{"compound": "fluorite-type AuIn₂", "method": "rVV10", "volume [Å³/atom]": 26, "experiment": "volume 22.91 Å³/atom (diffraction)"}
{"compound": "Cs₂ZnGe₃Te₈", "space_group": "P2₁2₁2₁, no. 19", "system": "r2SCAN+rVV10 optimized structure", "method": "r2SCAN+rVV10 with independent particles and HSE06's gap, where absorption reaches 1 per μm", "calculated optical gap [eV]": 1.33, "experiment": "band gap 1.07 eV (orthorhombic)"}
{"compound": "B27 titanium monosilicide", "method": "DFT (LDA)", "lattice constant a [Å]": 6.401, "lattice constant b [Å]": 3.590, "lattice constant c [Å]": 4.925, "experiment": "a = 6.55, b = 3.64, c = 4.99 Å (published cell of synthetic TiSi, on the paper's own axes)"}
{"compound": "diindium tritelluride", "space_group": "Imm2, no. 44", "method": "r2SCAN0", "volume [Å³/atom]": 37, "experiment": "In2Te3 (F-43m): volume 35.18 Å³/atom (diffraction)"}
{"compound": "parascandolaite (potassium magnesium trifluoride)", "method": "revPBE", "lattice constant a [Å]": 4.121, "experiment": "a = 3.973 Å (perovskite, pseudocubic one-formula cell)"}
{"compound": "Tl₄Ta₂S₁₁", "space_group": "P1̄, no. 2", "method": "LAK", "calculated band gap [eV]": 1.9}
{"compound": "sodium chlorate", "space_group": "P2₁3, no. 198", "method": "PBE+D3", "static dielectric constant": 5, "experiment": "static permittivity 5.28"}
{"compound": "cadmium orthostannate", "space_group": "Pbam, no. 55", "system": "at the r2SCAN geometry", "method": "DD-RSH-CAM with spin-orbit coupling", "calculated least direct gap [eV]": 3.02}
{"compound": "hcp cobalt", "space_group": "P6₃/mmc, no. 194", "method": "BLYP", "spin moment of Co [μB]": 1.70, "experiment": "ordered moment 1.71 μB (powder, for Co)"}
{"compound": "K2CuNbS4", "space_group": "Fddd", "method": "PBE0", "calculated band gap [eV]": 3.8}
{"compound": "CdI2-type MgI2", "space_group": "P-3m1", "method": "PBE0", "formation energy [eV/atom]": -1.2, "experiment": "formation enthalpy -84.8 kcal/mol"}
{"compound": "MoSi2-type OsAl₂", "method": "RPBE", "lattice constant a [Å]": 3.199, "lattice constant c [Å]": 8.387, "experiment": "a = 3.162, c = 8.302 Å"}